SnSSe [P6_3mc], -0.75% biaxial strain in the (0001) plane | PBE0@PBE | theoretical band gap: 1.94 eV; vs experimental value: SnSSe (alloy, P-3m1): band gap 1.59 eV (nanostructure, diffuse reflectance)
AlInYN3 [P-3m1], P-3m1 order with 0% unlike pairs | PET-OMAD-S (machine-learned potential) | volume: 11.7 Å³/atom
SnGeSi4N8 [R3m] | HSE06@PBE | theoretical band gap: 3.43 eV
Al3Ga3As2PSb3 [P31c] | DFT-LDA (remark: doubtful: it includes the strain energy of another functional's geometry) | formation energy: -0.24 eV/atom